Calculated properties

According to PBEsol, MnPtPd2 in P4/mmm, #123 has a net moment of 1.05 μB/atom.

At the PBEsol+SOC level, Li3CrO8 in I-42m, #121 shows a net moment of 0.08 μB/atom.

At the r²SCAN level, GdCu2 in Imma, #74 (+3% biaxial strain in the (001) plane, other dimensions held) shows a net moment of 2.48 μB/atom.

According to TPSS, TiCo7 in Fm-3m, #225 (remark: doubtful) has a net moment of 1.21 μB/atom.

At the HSE06 level, DyCu2Pb in Fm-3m shows a net moment of 1.23 μB/atom.

At the r²SCAN level, Sr2FePbO6 in I4/m, #87 (remark: not the ground state) shows a net moment of 0.40 μB/atom.

At the HSE03 level, Cs3FeO4 in I4/mmm shows a net moment of 0.62 μB/atom.

At the r²SCAN level, Ti2Pd4Ni2B in I4/mmm, #139 shows a net moment of 0.32 μB/atom.

Experiment gives unstrained MnNi6Al (alloy, Pm-3m) a saturation moment per atom of 0.4662 μB (vibrating sample magnetometer down to 4.2 K). According to r²SCAN, MnNi6Al in P4/mmm (on the lattice of MnNi6In) has a net moment of 0.83 μB/atom.

At the WC level, Ni2Fe2Co2Pd in Pm, #6 (Pm order with 46% unlike pairs) shows a net moment of 1.46 μB/atom.

According to PBEsol, Ba2MnNbO6 in Fm-3m, #225 (spins ferromagnetic) has a net moment of 0.39 μB/atom.

According to r2SCAN+rVV10, Pt4CoAl5 in P4/mmm, #123 has a net moment of 0.09 μB/atom.

Experiment gives Mn2NiSn (alloy, Fm-3m) a saturation moment per atom of 0.7 μB (3 K, SQUID M(H) extrapolated from 7 T to zero field). According to r²SCAN, Mn2NiSn in P4/mmm, #123 has a net moment of 1.99 μB/atom.

According to rVV10, neptunyl(VI) fluoride (NpO2F2) in R-3m, #166 (+1% uniaxial strain along [11-20]) has a net moment of 0.20 μB/atom.

At the EV93 level, SrMnZnP in P4/nmm, #129 shows a net moment of 0.41 μB/atom.

According to r²SCAN, VCo2Pb in I4/mmm, #139 (on the lattice of VCo2Ge) has a net moment of 0.75 μB/atom.

According to rMS-RPBEl, FePt2Ni in P4/mmm, #123 (+0.75% biaxial strain in the (001) plane) has a net moment of 1.26 μB/atom.

At the vdW-DF2 level, Ca2CoPdZn in Imm2 shows a net moment of 0.03 μB/atom.

At the r²SCAN level, Fe4PtAl2 in R-3m (at 2 GPa) shows a net moment of 1.35 μB/atom.

At the PBEsol+SOC level, antifluorite K2ReCl6 in Fm-3m (+1.5% uniaxial strain along [001]) (remark: not the ground state) shows a net moment of 0.32 μB/atom.

At the HSE06 level, CaCoNiGe2 in I-4m2, #119 (-2% biaxial strain in the (001) plane) shows a net moment of 0.24 μB/atom.

According to optPBE-vdW, VPtAl in P63/mmc (spins ferromagnetic) (remark: doubtful) has a net moment of 0.14 μB/atom.

According to PBEsol+U+D3(BJ), Ag2CuF4 in Cmce, #64 has a net moment of 0.14 μB/atom.

According to PBEsol, Hf3VN in Pm-3m (on the lattice of Hf3TaN) has a net moment of 0.00 μB/atom.

According to PBEsol, Mo2RuNiSi2 in F-43m, #216 has a net moment of 0.09 μB/atom.

According to r²SCAN, Fe3GeN in Cmcm, #63 has a net moment of 1.02 μB/atom.

At the WC level, NiBi2O6 in P42/mnm, #136 (spins alternating (001) planes) shows a net moment of 0.00 μB/atom.

According to PBEsol, TiCoNi in I4mm, #107 (at 7.5 GPa) has a net moment of 0.25 μB/atom.

At the PBEsol level, Hf2MnNi3 in R-3m, #166 (spins tetrahedral) shows a net moment of 0.00 μB/atom.

According to rev-vdW-DF2+SOC, a 2D form of H2CoO2 (spins up-up-down) has a net moment of 0.19 μB/atom.

At the HSE06 level, CoNi2Ag3Pt6 in Pm shows a net moment of 0.53 μB/atom.

At the HSE06 level, Ge2Cu3ZnO6 in P4mm, #99 (remark: doubtful) shows a net moment of 0.25 μB/atom.